Benchmark for BaAl2O(BO3)2 (R32)

Band gap
- calculated, DFT-LDA: 4.56 eV
- calculated, HSE: 6.39 eV
- calculated, r²SCAN: 5.27 eV
- calculated, G0W0@r²SCAN: 8.02 eV
- calculated, DD-r²SCANH with spin-orbit coupling: 8.83 eV
- calculated, r²SCAN+rVV10: 5.14 eV
- calculated, optB88-vdW: 4.58 eV
- calculated, PBE0@PBE: 7.21 eV
- calculated, GW (G0W0@r²SCAN): 8.01 eV
- calculated, OFR2: 2.49 eV
- calculated, DD-PBE0: 5.96 eV
- calculated, HSE06@PBE: 6.45 eV
- calculated, GGA-PBE: 4.68 eV
- calculated, GGA-PBEsol: 4.72 eV
- lab: 6.19 eV (optical gap)